Computed values

Formula, Space group, System, Method, Remark, Result, experiment
AgAu5Sn4Sb4, P-1, at 4 GPa, DFT (PBEsol), -, density of states N(E) averaged over approximately EF ± 0.4 eV 0.380 states/eV per atom, -
clinopyroxene manganese metagermanate, -, moments aligned ferromagnetically, HLE17, -, magnetization M 1.00 μB per atom, -
monoclinic Mg₂CrTaN₄, #10, "+1.5% strain along [100], no Poisson relaxation", HSE06 hybrid DFT, -, magnetization M 0.00 μB per atom, -
La4FeCuCo2Ge8, Cm, -4.5% biaxial strain in the (001) plane, DFT (PBEsol), -, volume per atom 17.9 Å3/atom, -
orthorhombic K₂SiAsP, #46, -, HSE06 hybrid DFT, -, electron effective mass m* 0.72 m_e, -
triclinic C₁₁H₁₇NO₃, #1, "+1.5% strain along [001], no Poisson relaxation", r2SCAN+D3(BJ), doubtful, electron effective mass m* 5.05 m_e, -
K4CdAsP, R3m, on the lattice of K4ZnAsP, SCAN, -, hole eff. mass (directional harmonic avg.) 1.934 m_e, -
hexagonal Hf₂FeCo₃, #194, -, HISS, -, magnetization M 1.12 μB per atom, -
Sb2CrO2S3, I4/mmm, spins alternating (101) planes, HISS, -, magnetization M 0.00 μB per atom, -
monoclinic carbon dioxide (CO₂), #14, -, DFT (PBEsol), -, static k value 6.4, "CO2 (Pa-3): static permittivity 2.12 (polycrystal, 96% dense, time-domain reflectometry)"
tetragonal Al₂GeTe, #122, at 4 gigapascals, r2SCAN meta-GGA, -, a-axis length 5.853 Å; c lattice constant 11.72 Å; mass per unit volume 4.205 g/cm^3; ⟨dNN⟩ 2.472 Å; Te-site bond length averaged over the 4 nearest neighbours 2.686 Å, -
Y4SnPTe2, P2/m, P2/m order with 46% unlike pairs, DFT-LDA, -, density of states N(E) averaged over approximately EF ± 0.4 eV 0.334 states/eV per atom, -